Q: What does r2SCAN+rVV10 give for Ta5Ti4C8F2 [P3m1]?
A: The enthalpy of formation is -1.25 eV atom⁻¹.

Task: estimate the r2SCAN+U result for FeOsO4 [P-421m].
Answer: enthalpy of formation -1.43 eV atom⁻¹

Q: What does r2SCAN give for TiUNa2O6 [R3]?
A: The enthalpy of formation is -2.95 eV atom⁻¹.

Q: What does PBE give for fluorite-type praseodymium dihydride?
A: The enthalpy of formation is -0.61 eV atom⁻¹.
In the lab, it shows a formation enthalpy of -207.9 kJ/mol.

Task: estimate the r2SCAN result for LuGaF6 [Fm-3m].
Answer: enthalpy of formation -3.62 eV atom⁻¹

Task: estimate the PBE result for MoGd2O6 [Ccce].
Answer: enthalpy of formation -2.90 eV atom⁻¹

Task: estimate the r2SCAN+U+rVV10 result for Cr2BF9 [P4_132].
Answer: enthalpy of formation -2.94 eV atom⁻¹

Q: What does PBE give for MgLi2 [P6/mmm]?
A: The enthalpy of formation is -0.04 eV atom⁻¹.

Task: estimate the r2SCAN result for MgCa2TeO6 [C2/m].
Answer: enthalpy of formation -2.53 eV atom⁻¹

Q: What does r2SCAN+rVV10 give for MnSeS [F-43m]?
A: The enthalpy of formation is -0.74 eV atom⁻¹.

Task: estimate the r2SCAN+rVV10 result for MnCs2Se2 [Ibam].
Answer: enthalpy of formation -1.32 eV atom⁻¹

Task: estimate the r2SCAN+U result for CoCuBi4O8 [P-4].
Answer: enthalpy of formation -1.22 eV atom⁻¹